Calculations on the point defect H_i in rhombohedral Fe9Sn7 in R-3m, no. 166 with r²SCAN (remark: in a cell of 16 atoms) yield a binding energy of one added H atom of -0.10 eV and a volume that one added H atom takes up of 1.5 Å³.
With r²SCAN, we obtain for Ca2InGaO5 in Ima2 a volume of 13 Å³/atom.
With r²SCAN, we obtain for tetragonal Ir2HfIn (213) in I4/mmm, no. 139 a surface energy of 2.1 J/m2.
Calculations on tetragonal CuAlSnGeN4 in I-4, no. 82 with r²SCAN yield a magnetic moment of 0.0 μB/atom.
With r²SCAN, we obtain for rhombohedral CuSc15O24 in R-3, no. 148 (remark: the magnetic order is undecided) a magnetic moment of 0.1 μB/atom.
Calculations on AlAsO4 in Cmmm with r²SCAN yield a formation energy of -2.2 eV/atom. Experimentally, AlAsO4 (P3121) has a formation enthalpy of -1431.1 kJ/mol, or -2.4721 eV/atom (298.15 K).
Calculations on rhombohedral InGa3S5 in R32, no. 155 with r2SCAN+rVV10 yield a volume of 23 Å³/atom.
Calculations on orthorhombic Ca2NiSi3 in Pmmn, no. 59 with r²SCAN yield a bulk modulus of 77 GPa.
Calculations on orthorhombic LaScGe (112) in Pnma, no. 62 with r²SCAN yield a surface energy of 1.1 J/m2.
Calculations on orthorhombic MnSn5O12 in Pmmm, no. 47 with r2SCAN+rVV10 (remark: the crystal is unstable) yield an energy to give off O2 of -0.63 eV per molecule.
With r²SCAN, we obtain for cubic Li6O2Te (111) in Fd-3m, no. 227 a surface energy of 0.6 J/m2.
Calculations on monoclinic KNbSe2 in P2_1/m, no. 11 with r2SCAN+rVV10 yield a density of 5.24 g/cm³, an energy above competing phases of 44 meV/atom, a cohesive energy of 4.44 eV/atom and a states at Fermi level of 0.27 per eV per atom.
Calculations on monoclinic Ru7Nb3O20 in P2_1/m, no. 11 with r²SCAN (remark: the magnetic order is undecided) yield a largest atomic moment of 0.78 μB, a magnetisation of 0.05 T and a size of the spin polarisation at Fermi level of 23 %.
With HSE, we obtain for tetragonal Cu4NiAl3S8 in P-4, no. 81 a calculated band gap of 0.9 eV.
Calculations on tetragonal Zn2SiS4 (101) in I-42m, no. 121 with r²SCAN yield an adsorption energy of whole H2 in r2SCAN of -0.09 eV.
With r²SCAN, we obtain for orthorhombic AlOF in Pnma, no. 62 an electronic permittivity by r2SCAN of 2.40.
Calculations on monoclinic TlSbSi2S6 in C2/c, no. 15 with r2SCAN+rVV10 yield a volume of 28 Å³/atom.
Calculations on tetragonal MgPt (201) in P4/mmm, no. 123 with r²SCAN yield a surface energy of 1.7 J/m2.
With r²SCAN, we obtain for rhombohedral Ni4Al3Si2 in R-3m, no. 166 a calculated band gap of 0.0 eV.
Calculations on β-Zn2V2O7 in C2/m with an optimally tuned hybrid (PBE-based, with a spin-orbit correction) yield a calculated excess of the least direct gap over the band gap, by the optimally tuned hybrid of 0.23 eV.
Calculations on Th5Ge3 in P63/mcm with r²SCAN yield a magnetic moment of 0.0 μB/atom.
With HSE, we obtain for LiCa3SbO6 in R-3c a calculated least direct gap of 5.82 eV.
Calculations on cubic GdIn31As32 in P-43m, no. 215 with r2SCAN+rVV10 yield a volume of 28 Å³/atom.
With r2SCAN+rVV10, we obtain for gamma-In2Se3 in P6_1, no. 169 a volume of 29 Å³/atom. Experimentally, In2Se3 (P61) has a volume of 28.22 Å³/atom (diffraction).